We ran DD-PBE0 on ordered Ga₀.₅Al₀.₅BN₂ in Amm2, no. 38 (+0.8% biaxial strain parallel to (001)) and found that its calculated minimum vertical band gap is 4.698 eV.
We ran M06-SX on BeCd₂Se₃ (beryllium cadmium selenide) in P3m1, no. 156 and found that its calculated minimum vertical band gap is 1.999 eV.
We ran r²SCAN+D3(BJ) on BaRaCaSeO6 in F-43m (on the lattice of BaRaCaTeO6) and found that its calculated minimum vertical band gap is 2.469 eV.
We ran vdW-DF2 on HgSnF₆ (mercury tin fluoride) in R3̄, no. 148 (in the HgPbF₆ lattice) and found that its calculated minimum vertical band gap is 2.219 eV.
When PbBe₂SiP₄ in I4̄, no. 82 is calculated with HSE06 hybrid DFT, the calculated minimum vertical band gap is 1.384 eV.
When ordered Hf₀.₅Zr₀.₅S₂ in P2/m, no. 10 (-1.6% biaxial strain parallel to (001)) is calculated with vdW-DF-cx, the calculated minimum vertical band gap is 0.941 eV.
When Pb2CdSnTe4 in R3m (+1% uniaxial strain along [0001]) is calculated with TASK (remark: doubtful: the cell may not be fully relaxed), the calculated minimum vertical band gap is 1.419 eV.
We ran HISS+SOC on BeCd₂Te₃ (beryllium cadmium telluride) in P3m1, no. 156 (in the BeZn₂Te₃ lattice) and found that its calculated minimum vertical band gap is 2.557 eV.
We ran DD-RSH-CAM on GaS (gallium sulfide) in R3̄m, no. 166 (under +2.25% shear between [112̄0] and [0001]) and found that its calculated minimum vertical band gap is 3.098 eV. Measurements on GaS (3-layer polytype, R-3m) find a band gap of 2.55 eV (film, room-temperature photoluminescence).
When rock-salt BaO in Fm3̄m, no. 225 is calculated with MN12-L, the calculated minimum vertical band gap is 1.943 eV. In the lab, BaO (Fm-3m) shows a smallest direct gap of 3.98 eV (NaCl type, single crystal, 2 K, direct gap at X point).
When TlVF6 in R-3m is calculated with HSE06 hybrid DFT, the calculated minimum vertical band gap is 3.682 eV.
We ran TASK on GeZr₃O₈ in I4̄2m, no. 121 (in the HfZr₃O₈ lattice) and found that its calculated minimum vertical band gap is 5.253 eV.
We ran r2SCAN meta-GGA on CaBi2ZrO6 in R3 (at 4.5 GPa) and found that its calculated minimum vertical band gap is 3.663 eV.
We ran MS-PBEl on AgAlO2 in P63/mmc (+3% uniaxial strain along [0001]) and found that its calculated minimum vertical band gap is 2.272 eV.
When Sr₂ZnO₃ (strontium zinc oxide) in Immm, no. 71 is calculated with GW (G0W0@r²SCAN), the calculated minimum vertical band gap is 4.040 eV.
When ordered Mg₀.₄Cd₀.₆S₀.₆Se₀.₄ in R3m, no. 160 is calculated with r2SCAN meta-GGA, the calculated minimum vertical band gap is 1.462 eV.